First-principles data

BaSi2 in P4332, cubic, (001) surface, 11.7 Å thick; HSE; CBM depth below vacuum 2.95 eV; vs expt.: BaSi2 (Pnma): electron affinity = 3.2 eV (film)
Pt4S3Se3Te2 in Cm, sheet, 1 layer; rVV10 (remark: doubtful); CBM depth below vacuum 5.39 eV
RhSbS3 in P21/m, sheet, 1 layer; rVV10; CBM depth below vacuum 4.99 eV
CdZn2S3 in Imm2, (100) surface, 9.7 Å film; HSE; CBM depth below vacuum 3.55 eV
Zn2HgCd2Se5 in R3m, rhombohedral, (11-20) surface, 8.3 Å thick; HSE; CBM depth below vacuum 4.08 eV
ordered Sn0.8Ge0.2Te in I4, tetragonal, (100) surface, 4.9 Å thick; GGA-PBEsol; CBM depth below vacuum 4.05 eV
ZnLiPO4 in I-4, tetragonal, (100) surface, 4.7 Å thick; GGA-PBEsol; CBM depth below vacuum 3.68 eV
VSr2N3 in C2/c, monoclinic, (001) surface, 18.3 Å thick; GGA-PBEsol; CBM depth below vacuum 2.43 eV
YBiSe in P4/nmm, (100) surface, 8.4 Å film; GGA-PBEsol; CBM depth below vacuum 4.15 eV
ScGa2AlO6 in C2/c, (001) surface, 7.7 Å film; HSE; CBM depth below vacuum 3.37 eV
CdSr2TeO6 in C2/m, monoclinic, (010) surface, 11.5 Å thick; HSE; CBM depth below vacuum 4.14 eV
zircon-type DyAsO4, (110) surface, 5.0 Å thick; HSE (remark: doubtful); CBM depth below vacuum 3.49 eV